* orthorhombic BrIOSr2 (Ima2): r2SCAN (remark: doubtful) hole eff. mass (directional harmonic avg.) 1.372 m_0
* MgNbVO2F8 (Cm), +2.4% uniaxial strain along [100]: rVV10 (remark: without LO-TO splitting) ω_max(Γ) 1064 cm⁻¹
* rhombohedral CaF6Ge (R-3m): LDA average high-frequency dielectric constant 2.377, directionally averaged long-wavelength refractive index 1.542, optical birefringence (extraordinary minus ordinary) 0.035
* Zr4B2SnGe (P-6m2), on the lattice of Nb4B2SnGe: r2SCAN mean nearest-neighbour distance 2.416 Å, mean Zr-site bond distance (CN = 3) 2.295 Å
* tetragonal Ge2Pt3SnTi3 (I-4m2): PBEsol lowest zone-centre optic mode frequency (negative when imaginary) 80.61 cm⁻¹
* stannite-type copper cadmium tin selenide, -3.6% (100) biaxial strain: CHGNet 0.3.0 (machine-learned potential) (remark: without LO-TO splitting) ω_max(Γ) 167 cm⁻¹
* 3R-cuprous aluminate: PBEsol mean atomic volume 9.9 Å³/atom [experiment: volume = 10.04 Å³/atom (diffraction)]
* cubic C3GeSi4 (P-43m), -0.8% (001) biaxial strain: optB88-vdW (remark: doubtful: the result may have an error that comes from the set-up or the analysis; without LO-TO splitting) ω_max(Γ) 677 cm⁻¹